Calculated properties

When Br<sub>2</sub>O in I4<sub>1</sub>/amd is calculated with r2SCAN+D4, the energy of formation is 0.28 eV/atom.

When NbTaTe in P4/nmm is calculated with r2SCAN+rVV10, the density is 10.29 g/cm³, the energy above competing phases is 75 meV/atom, the cohesive energy is 6.14 eV/atom and the states at Fermi level is 0.76 per eV per atom.

Experimentally, AuI (P42/ncm) has a volume of 32.48 Å³/atom (diffraction). We ran r2SCAN+D3 on AuI in P4<sub>2</sub>/ncm and found that its volume is 32.3 Å³/atom.

We ran HSE06 on TiAs<sub>2</sub>Se<sub>2</sub>S<sub>3</sub> in C2 and found that its calculated least direct gap is 0.91 eV.

We ran HSE06 on NaLi2Bi in Fm-3m and found that its calculated least direct gap is 1.14 eV.

Experimentally, NiCr2O4 (spinel, Fd-3m) has a saturation moment per atom of 0.0457 μB. When NiCr2O4 in Imma is calculated with r2SCAN, the net moment is 0.14 μB/atom.

Measurements on Ba2OTe (P4/nmm) find a volume of 31.49 Å³/atom (200 K, diffraction). We ran HSE06 on Ba<sub>2</sub>OTe in P4/nmm and found that its volume is 32.2 Å³/atom.

When Mn2O3(OH) in Pmc21 is calculated with a study of an altermagnet's splitting in HSE06 (with r2SCAN+U's k-mesh correction), the mean altermagnetic splitting in HSE06 is 0.011 eV.

We ran r2SCAN on Be<sub>2</sub>Co<sub>3</sub>Gd in P6/mmm and found that its net moment is 0.79 μB/atom.

Experimentally, UO3 (Pm-3m) has a volume of 17.82 Å³/atom (diffraction). We ran r2SCAN on UO3 in I4/mcm and found that its volume is 18.3 Å³/atom.

We ran r2SCAN on SnSc<sub>3</sub> in Pm-3n (remark: the magnetic order is undecided) and found that its net moment is 0.23 μB/atom.

When Ti<sub>3</sub>N in P6<sub>3</sub>22 is calculated with PBE, the energy of formation is -0.97 eV/atom.

We ran r2SCAN on FeZnK<sub>2</sub>O<sub>4</sub> in I-4 and found that its largest atomic moment is 2.88 μB, its magnetisation is 0.00 T and its lead of parallel spins over the best other order is -14 meV per magnetic atom.

When Be<sub>2</sub>Nb<sub>4</sub>ZrSi in I4/mcm is calculated with r2SCAN, the net moment is 0.00 μB/atom.

We ran HSE06 on Na<sub>6</sub>Si<sub>2</sub>O<sub>7</sub> in P1 and found that its calculated least direct gap is 5.16 eV.

We ran r2SCAN+rVV10 on CsScSi2O5(OH)2 in P21 and found that its energy of formation is -2.66 eV/atom.